{"compound": "AgHg2InS4", "space_group": "I-42m, No. 121", "method": "PET-MAD-S 1.6 (machine-learned potential)", "VRH shear modulus G [GPa]": 11.21, "polycrystalline Young's modulus (Hill) [GPa]": 31.47, "second-order elastic constant C11 [GPa]": 62.46, "second-order elastic constant C12 [GPa]": 52.56, "second-order elastic constant C13 [GPa]": 49.99, "second-order elastic constant C33 [GPa]": 59.83}
{"compound": "AlPSiS", "space_group": "P3m1, No. 156", "method": "MACE-MPA-0+D3(BJ) (machine-learned potential)", "B_0 [GPa]": 48}
{"compound": "MgCdZn2S4", "space_group": "P-42m, No. 111", "method": "r2SCAN+D3(BJ)", "one-third of the trace of the high-frequency dielectric tensor": 4.989, "directionally averaged long-wavelength refractive index": 2.234, "birefringence (n_e − n_o)": 0.000}
{"compound": "MgIr2In", "space_group": "Fm-3m, No. 225", "method": "r²SCAN", "remark": "without LO-TO splitting", "top zone-centre optical mode [cm-1]": 298}
{"compound": "MgCd2S2Se", "space_group": "P1, No. 1", "method": "PET-OMAD-S (machine-learned potential)", "remark": "without LO-TO splitting", "top zone-centre optical mode [cm-1]": 281}
{"compound": "antiferroelectric sodium cyanide", "method": "M06-HF", "calculated lowest direct band-gap energy E_dir [eV]": 13.85}
{"compound": "TiS (titanium monosulfide)", "space_group": "I41md, No. 109", "method": "HSE06", "cell volume per atom [Å³ per atom]": 14.5, "observed": "TiS (R-3m): volume = 14.86 Å³/atom (diffraction)"}
{"compound": "Sr2SnTe3Se", "space_group": "Ama2", "method": "HSE06", "calculated energy gap [eV]": 2.04}
{"compound": "vacancy-ordered double perovskite rubidium hexabromotellurate", "method": "PBEsol", "E_form [eV atom⁻¹]": -1.22}
{"compound": "Nb3Ta2Mo", "space_group": "Amm2, No. 38", "method": "r2SCAN+D3(BJ)", "cell volume per atom [Å³ per atom]": 17.3}
{"compound": "ZrAg2Ga", "space_group": "I4/mmm, No. 139", "method": "PBEsol", "E_form [eV atom⁻¹]": -0.17}
{"compound": "MgCd3S3Te", "space_group": "Pmn21, No. 31", "method": "DD-PBE0", "calculated lowest direct band-gap energy E_dir [eV]": 2.579}
{"compound": "Y2N", "space_group": "R-3m, No. 166", "method": "LDA", "density of states N(E) averaged over approximately E_F ± 0.2 eV [states/eV per atom]": 1.049}
{"compound": "Mg2ZnTe3", "space_group": "Cc, No. 9", "method": "ωB97X", "calculated energy gap [eV]": 7.00}
{"compound": "GaAl3N3As", "space_group": "R3m, No. 160", "method": "vdW-DF3-opt1", "calculated energy gap [eV]": 0.00}
{"compound": "ScHf3Zr2", "space_group": "P-62m", "method": "r²SCAN", "phonon resistivity ρ_ph perpendicular to c at room temperature [uOhm cm]": 40.01, "phonon-limited electrical resistivity ρ_c at room temperature [uOhm cm]": 45.38, "electron-phonon interaction constant lambda": 0.310, "electron mean free path at room temperature [nm]": 5.304}
{"compound": "Ta2NbMn3Co3Ga3", "space_group": "Imm2, No. 44", "method": "PBEsol", "B_0 [GPa]": 232}
{"compound": "Sc3In2GaN6", "space_group": "P3m1", "system": "+3.38% shear strain between [1-100] and [0001]", "method": "PBEsol", "remark": "doubtful", "one-third of the trace of the high-frequency dielectric tensor": 6.899, "directionally averaged long-wavelength refractive index": 2.627}
{"compound": "SrGe2Br6", "space_group": "C2/m, No. 12", "method": "PET-MAD-S 1.6 (machine-learned potential)", "remark": "doubtful: it includes the strain energy of another functional's geometry", "E_form [eV atom⁻¹]": -1.28}
{"compound": "KLiCdSe2", "space_group": "P3m1, No. 156", "method": "PBEsol", "electron band mass [m0]": 0.15}
{"compound": "WTiZr2S8", "space_group": "C2/m, No. 12", "method": "HSE06", "density of states N(E) averaged over approximately E_F ± 0.4 eV [states/eV per atom]": 0.299}
{"compound": "Y4Rh4PbSi3", "space_group": "I4mm, No. 107", "method": "r²SCAN", "softest optical mode frequency at q = 0 (negative if unstable) [cm-1]": 76.80}
{"compound": "RhSn2", "space_group": "Fm-3m, No. 225", "system": "under biaxial strain of +2% in the (001) plane, other dimensions fixed", "method": "HSE06", "density of states N(E) averaged over approximately E_F ± 0.2 eV [states/eV per atom]": 0.328, "average Fermi velocity [10⁵ m/s]": 9.641, "ΔE vs. the undeformed cell [meV atom⁻¹]": 13.36, "average in-plane stress (σ_xx + σ_yy)/2 (tensile > 0) [GPa]": 4.649}
{"compound": "TlInSeCl6", "space_group": "I-4", "system": "-2.4% uniaxial strain along [001], other dimensions held", "method": "r²SCAN", "ΔE vs. the undeformed cell [meV atom⁻¹]": 1.442, "σ (uniaxial, tension positive) [GPa]": -0.735}